According to MACE-MPA-0 (machine-learned potential), germanium has a mean atomic volume of 23.4 Å³/atom. When Ge (Fd-3m) is measured, the volume is 22.64 Å³/atom (298 K, diffraction).